First-principles data

Q: What does SCAN+rVV10 give for SrCa₂SnO (P4/mmm, tetragonal)?
A: The E_f is -1.78 eV/atom.

Q: What does DFT-r2SCAN give for Hf₂RhNiCu₂Al₂ (P-4m2, tetragonal)?
A: The unit-cell edge length a is 4.357 Å, the c-axis length is 6.179 Å, the ρ_calc is 9.905 g/cm^3 and the nearest-neighbor distance averaged over all atoms is 2.656 Å.

Task: estimate the HSE06+D3(BJ) result for NbS₂IBr (P-1, triclinic).
Answer: minimum optical phonon frequency ω_min at the Γ point (imaginary modes negative) 69.43 cm-1

Q: What does DFT-PBEsol give for PtCu (P4/nmm, tetragonal)?
A: The V/N is 13.2 A^3/atom.

Experimentally, BaNiO2 (Cmcm) has a volume of 15.66 Å³/atom (diffraction).
Q: What does DFT (LDA) give for BaNiO₂ (Cmcm, orthorhombic)?
A: The V/N is 14.8 A^3/atom.

Q: What does DFT-r2SCAN give for Ti₃Se (R-3c, rhombohedral)?
A: The V/N is 18.7 A^3/atom.

As measured, PbO2 (P42/mnm) has a = 4.946, c = 3.379 Å (rutile) and a density of 9.643 g/cm³ (293 K).
Task: estimate the DFT-PBEsol result for plattnerite (lead(IV) oxide).
Answer: unit-cell edge length a 4.999 Å, c-axis length 3.413 Å, ρ_calc 9.314 g/cm^3, nearest-neighbor distance averaged over all atoms 2.175 Å, minimum first-shell distance around O 2.175 Å and first-shell O bond distance (max.) 2.182 Å

Q: What does DFT-r2SCAN give for CsYSnCl6 (P312) (-1.5% biaxial strain in the (0001) plane) (remark: without LO-TO splitting)?
A: The highest phonon wavenumber at q = 0 (without LO–TO splitting) is 255 cm-1.